Calculated properties

formula & symmetry & system & observed & functional & remark & result \\
\hline
SrCuSeF & P4/nmm & +1.5% biaxial strain in the (001) plane & - & DFT (PBEsol) & - & onset of the high-absorption region (α ≥ 10/μm) 2.428 eV; reflectivity at 589 nm 24.91 %; RI at 589 nm 2.960; k at 589 nm 0.293; RI at 193 nm 2.120; k at 193 nm 2.106 \\
rhombohedral CrMoF₆ & R3̄ & - & - & PET-OMat-S (machine-learned potential) & - & V/N 14.2 Å³ per atom \\
hexagonal VInO₃ & P6₃/mmc & - & - & DFT (PBEsol) & - & N(E) within ~0.2 eV of EF 0.880 states/eV per atom; DOS spin polarization near EF 98.66 %; maximum site-projected spin moment 1.935 Bohr magnetons \\
orthorhombic ordered TaAs₀.₅P₀.₅ & Imm2 & ordering with Imm2 symmetry, 50% of pairs unlike & - & DFT (r2SCAN) & - & lattice parameter a 3.361 angstrom; unit-cell edge length b 3.401 angstrom; c lattice constant 34.79 angstrom; calculated density 11.72 g/cm^3; average nearest-neighbor distance 2.551 angstrom \\
arsenopyrite-type iridium pernitride & - & -2.25% (100) biaxial strain & - & PET-MAD-S 1.6 (machine-learned potential) & - & V/N 8.8 Å³ per atom \\
rhombohedral RbZn₄P₃ & R3̄m & at the lattice parameters of KZn₄P₃ & - & DFT (PBEsol) & - & B0 64 GPa \\
Ca3SiO & Imma & - & band gap = 0.87 eV (powder, diffuse reflectance) & hybrid DFT (HSE06) & - & computed band-gap energy 0.62 eV \\
monoclinic Bi₃RuFe₂O₉ & C2/m & - & - & DFT (PBEsol) & doubtful & E_f -1.09 eV per atom \\
orthorhombic Ca₂Ir₂Al & Immm & ε_[001] = +0.75%, uniaxial & - & DFT (r2SCAN) & - & V/N 20.6 Å³ per atom \\
orthorhombic YbNiIn₂ & Cmcm & ε_[010] = -3%, uniaxial & - & AM05 & - & N(E) within ~0.2 eV of EF 0.408 states/eV per atom \\
monoclinic ordered Rb₁.₅K₀.₅CuAs & Pm & - & - & BEEF-vdW & doubtful & harmonic mean of the directional hole effective masses 2.273 m_0 \\
monoclinic ordered ZnGe₀.₅Sn₁.₅O₃ & Cm & - & - & HLE16 & - & average electron effective mass 0.69 m_0 \\
monoclinic HfTa₂W₈ & C2/m & - & - & vdW-DF-cx & - & N(E) within ~0.4 eV of EF 0.523 states/eV per atom \\
orthorhombic Rh₂Cu₃Pt₃ & C222 & - & - & DFT (r2SCAN) & - & N(E) within ~0.2 eV of EF 1.139 states/eV per atom \\
monoclinic GdTaS₄ & C2/c & - & - & DFT (PBEsol) & - & V/N 21.2 Å³ per atom \\
monoclinic GeSSe & P2 & - & - & DFT (LDA) & - & V/N 22.5 Å³ per atom \\
tetragonal Cr₄MgGa & P4/nmm & at the lattice parameters of Cr₄AlGa & - & DFT (PBEsol) & doubtful & N(E) within ~0.4 eV of EF 0.667 states/eV per atom; DOS spin polarization near EF 6.01 %; maximum site-projected spin moment 0.889 Bohr magnetons \\
triclinic BaSc₂S₄O₁₂ & P1̄ & - & - & DFT (PBEsol) & - & V/N 14.8 Å³ per atom \\
Cr3NbHf2N6 & P3m1 & at 7.5 GPa & - & hybrid DFT (HSE06) & - & computed band-gap energy 0.00 eV \\
B3AlN3Sb & Pm & - & - & PET-MAD-S 1.6 (machine-learned potential) & without LO-TO splitting & maximum zone-center phonon frequency (no LO-TO splitting) 1316 cm⁻¹ \\
Mg2GdLi & I4/mmm & - & - & HSEsol & - & B0 32 GPa \\
tetragonal Ge₂Si & I4/mmm & - & - & hybrid DFT (HSE06) & - & N(E) within ~0.2 eV of EF 0.362 states/eV per atom; average vF 13.88 10⁵ m/s \\
tetragonal ordered Mg₀.₅Zn₁.₅SnO₃ & P4mm & - & - & rev-vdW-DF2 & - & median energy of optical transitions 5.006 eV; harmonic mean of the directional hole effective masses 0.829 m_0 \\
trigonal Fr₂HfH₆ & P3̄m1 & - & - & SG4 & doubtful & average electron effective mass 0.87 m_0 \\
rhombohedral LaYScAlO₆ & R3 & ε_[112̄0] = -1%, uniaxial & - & DFT (LDA) & doubtful & harmonic mean of the directional hole effective masses 1.805 m_0 \\
trigonal Pb₅SnS₅Se & P3m1 & - & - & MACE-MPA-0 (machine-learned potential) & - & V/N 27.4 Å³ per atom \\
orthorhombic ZrTaVMoS₈ & Pmm2 & - & - & HSE12s & - & maximum site-projected spin moment 1.139 Bohr magnetons \\
triclinic ordered Ba₂HgAs₀.₅P₁.₅ & P1 & ordering with P1 symmetry, 44% of pairs unlike & - & r²SCAN0 & - & computed band-gap energy 1.62 eV \\
orthorhombic ordered Sn₀.₅Ge₀.₅ & Amm2 & ε_[100] = -0.5%, uniaxial & - & DFT (r2SCAN) & - & maximum distance from Sn to its first-shell neighbors 3.513 angstrom; mean lateral strain ε_lat 0.174 % \\
tetragonal In₅SiS₄ & I4/m & - & - & PET-OMAD-S (machine-learned potential) & - & Hill shear modulus 29.04 GPa; Young's modulus (Voigt–Reuss–Hill average) 75.18 GPa; C11 112.1 GPa; C12 40.42 GPa; C13 32.55 GPa; C33 113.4 GPa \\
tetragonal Rh₃Mg₂In & P4/mmm & - & - & DFT (r2SCAN) & - & C33 220.3 GPa; C44 84.02 GPa; Poisson's ratio (Hill) 0.277; aggregate compressional wave velocity VP 5.291 km/s; polycrystalline shear wave velocity 2.939 km/s; Debye temperature derived from elastic moduli 392.3 K \\
Sc3Co4Si4 & Immm & - & - & PET-OMat-S (machine-learned potential) & - & Hill shear modulus 79.43 GPa; Young's modulus (Voigt–Reuss–Hill average) 201.7 GPa; Poisson's ratio (Hill) 0.270; aggregate compressional wave velocity VP 6.981 km/s; polycrystalline shear wave velocity 3.920 km/s; Debye temperature derived from elastic moduli 537.5 K \\